DFT results

[DFT-PBEsol] Ir6Pt [C2/m, #12]: elastic Debye temperature θD = 423.6 K
[DFT-PBEsol] V4PbSiN2 [P2/m, #10]: elastic Debye temperature θD = 354.2 K
[DFT (r2SCAN)] HfZr2Pt4Ge4 [Immm, #71], constrained to the HfZr2Ni4Ge4 lattice: elastic Debye temperature θD = 376.9 K
[PET-OMat-S (machine-learned potential)] MnCoCu2Te4 [P-42m, #111]: elastic Debye temperature θD = 166.0 K
[DFT-PBEsol] MgCdZnHgTe4 [Pmm2, #25]: elastic Debye temperature θD = 167.5 K, reciprocal of the direction-averaged inverse hole effective mass = 0.170 m₀
[hybrid DFT (HSE06)] Zr2B3 [Cmcm, #63]: elastic Debye temperature θD = 829.1 K
[PET-MAD-S 1.6 (machine-learned potential)] Al10N8AsP [C222, #21]: elastic Debye temperature θD = 735.1 K
[DFT-PBEsol] Al4PAs3 [Amm2], on the lattice of Ga4PAs3: elastic Debye temperature θD = 409.2 K
[DFT (LDA)] Ba2PdSe [R-3m, #166]: elastic Debye temperature θD = 178.8 K
[PET-OMat-S (machine-learned potential)] Zr2RuCo [R-3m] (remark: not the ground state): elastic Debye temperature θD = 339.2 K
[DFT (r2SCAN)] NaZnCoH6 [P312]: elastic Debye temperature θD = 424.5 K
[HISS] Zr2CoPtSi2 [C2/m]: elastic Debye temperature θD = 506.1 K
[MACE-MPA-0 (machine-learned potential)] iron palladium [R-3m, #166]: elastic Debye temperature θD = 357.7 K
[DFT-PBEsol] ZrV2C2 [Immm, #71]: elastic Debye temperature θD = 705.4 K
[hybrid DFT (HSE06)] Ni3Au3Ga2 [Pmmm, #47]: elastic Debye temperature θD = 240.3 K
[DFT (r2SCAN)] YAg5 [C2/m], on the lattice of ScAg5: elastic Debye temperature θD = 214.2 K
[DFT-PBEsol] kesterite-type copper zinc germanium sulfide: elastic Debye temperature θD = 363.2 K [measured: Cu2ZnGeS4 (I-42m): Debye temperature 340 K (polycrystal, from elastic constants, from ultrasonic pulse-echo speeds of sound)]
[DFT (LDA)] Mg2PbF6 [P-31m, #162]: elastic Debye temperature θD = 354.3 K
[DFT-PBEsol] AgCu5 [P2/m]: elastic Debye temperature θD = 325.4 K
[DFT-PBEsol] CaCuAs [P-6m2, #187]: elastic Debye temperature θD = 357.8 K
[DFT (r2SCAN)] ordered Sr0.8Ca0.2O [I4/m, #87]: elastic Debye temperature θD = 473.8 K
[hybrid DFT (HSE06)] TiZnIn2 [P4/mmm, #123]: elastic Debye temperature θD = 329.7 K
[DFT-PBEsol] ordered CaSi0.25Ge0.75 [Cm, #8], constrained to the Sr4SiGe3 lattice: elastic Debye temperature θD = 303.2 K
[DFT (r2SCAN)] Zr2TiGe6 [C222]: elastic Debye temperature θD = 457.1 K